Compound	Symmetry	lab value	Functional	Theoretical band gap [eV]
CaSiAs2S6	P1	-	DFT (r2SCAN)	2.26
BaHgO2	I4/mcm	-	hybrid DFT (HSE06)	2.70
lithium oxide	Fddd	Li2O (Fm-3m): band gap = 8.0 eV	hybrid DFT (HSE06)	5.49
MgAl2Se4	Pm	-	r²SCAN+rVV10	1.71